We ran GGA-PBEsol on a neutral Co-on-Pd antisite in Co3PdNi2 (P-6m2) (54-atom cell) and found that its density of states within about 0.4 eV of the Fermi level is 1.113 states/eV per atom, its spin polarisation near the Fermi level is -69.02 %, its net spin moment of the cell is 62.01 μB and its largest spin moment on one atom is 1.794 μB.
We ran HSE on the (101) surface of Sc2NbSi2 (P4/mbm) (13.0 Å film) and found that its work function is 3.7 eV.
We ran GGA-PBEsol on intermetallic ScZrRuFe (F-43m, #216) and found that its density of states within about 0.2 eV of the Fermi level is 0.780 states/eV per atom, its mean Fermi velocity is 3.906 10⁵ m/s, its shear modulus (Hill average) is 73.86 GPa, its Young's modulus (Hill average) is 193.0 GPa, its elastic constant C11 is 304.3 GPa and its elastic constant C12 is 97.79 GPa.
When a neutral Co-on-N antisite defect in K2NaCoN6O12 (Fm-3, #202) (44 atoms per supercell, pure elements as reference) is calculated with r²SCAN, the defect formation energy is 1.1 eV.
When CoCr2Te4 (C2/m) is calculated with r²SCAN, the energy of formation is -0.3 eV per atom.
When Fe3Ge (Pm-3m) is calculated with GGA-PBEsol, the volume is 12 Å³ per atom. Measurements on Fe3Ge (P63/mmc) find a volume of 12.21 Å³/atom (diffraction).
When the (10-10) surface of PdNiSn2 (P-3m1) (10.4 Å film) is calculated with r²SCAN, the surface energy is 1.1 J/m².
When Zn substituting for Zr in AlB2-type ZrB2 (1 out of 8) is calculated with r²SCAN, the substitution energy is 4.9 eV.
We ran MACE-MPA-0 (machine-learned potential) on the indium gallium antimonide In5GaSb6 (C2, #5) and found that its bulk modulus is 42 GPa.
When Bi substituting for Ta (site 1 of 3) in hafnium tantalum niobium carbide Hf3Ta4NbC8 (P2/m, #10) (1 out of 8) is calculated with r²SCAN, the lattice constant a is 6.457 Å, the lattice constant b is 3.240 Å, the lattice constant c is 9.125 Å, the mean distance from the doped site to its 6 nearest neighbours is 2.360 Å and the change in volume per atom is 2.997 %.
When Zn substituting for In (site 1 of 2) in indium aluminum arsenide In2AlAs3 (P63mc, #186) (1 out of 16) is calculated with GGA-PBEsol, the substitution energy is 0.4 eV.
When Cr substituting for Se in EuSeO3Cl (Pnma, #62) (1 out of 4) is calculated with r²SCAN, the net spin moment of the cell is 26 μB.
We ran r²SCAN on Ni substituting for Pd (site 3 of 3) in intermetallic Pd5Zn6 (C2/m, #12) (1 out of 15) and found that its density of states within about 0.4 eV of the Fermi level is 0.298 states/eV per atom.
When a 2D sheet of CoC4N2H4Cl2 (Cmmm, #65) (2L) is calculated with HSE, the theoretical band gap is 2.8 eV.
We ran GGA-PBEsol on Nb substituting for Mo in La2MoO5 (I4/m) (1 in 4) (remark: doubtful: the cell isn't fully relaxed) and found that its substitution energy is -1.6 eV.
We ran optB88-vdW on a neutral Al vacancy (site 1 of 2) in PdAl3 (Pnma) (32-atom cell) and found that its density of states within about 0.4 eV of the Fermi level is 0.298 states/eV per atom.
We ran r²SCAN+D3(BJ) on a neutral Se-on-S antisite defect (site 1 of 2) in TiSn4S2Se8 (P3m1, #156) (60 atoms/cell) and found that its mean outward shift of the defect site's first shell of neighbours is 0.022 Å.
When Ca4ZnO5 (I4) is calculated with r²SCAN+rVV10, the energy of formation is -2.9 eV per atom.
When intermetallic CaCo2Sn2(100) (I4/mmm, #139) (6.3-Å-thick slab) is calculated with GGA-PBEsol, the surface energy is 1.3 J/m².
When the manganese iron boride MnFeB2 (Amm2, #38) is calculated with PET-OMat-S (machine-learned potential), the shear modulus (Hill average) is 157.7 GPa, the Young's modulus (Hill average) is 385.8 GPa, the Poisson's ratio (Hill average) is 0.223, the longitudinal speed of sound in a polycrystal is 8.118 km/s, the transverse speed of sound in a polycrystal is 4.846 km/s and the elastic Debye temperature is 792.3 K.
When intermetallic Ta2Fe3Co (R-3m, #166) is calculated with r²SCAN, the density of states within about 0.4 eV of the Fermi level is 1.085 states/eV per atom, the spin polarisation near the Fermi level is 9.25 % and the largest spin moment on one atom is 2.493 μB.
When Hf6Si2P(10-10) (P-62m, #189) (6.2-Å-thick slab) is calculated with GGA-PBEsol, the density of states within about 0.2 eV of the Fermi level is 1.165 states/eV per atom.
We ran SG4 on a (100)-oriented surface of gold tin antimonide AuSn5Sb4 (I4/mmm, #139) (4.2-Å-thick slab) (remark: doubtful: it includes the strain energy of another functional's geometry) and found that its surface energy is 0.4 J/m².
We ran Stillinger-Weber (force field) on the cadmium mercury zinc telluride CdHgZn2Te4 (I-4, #82) and found that its transverse speed of sound in a polycrystal is 1.706 km/s and its elastic Debye temperature is 181.2 K.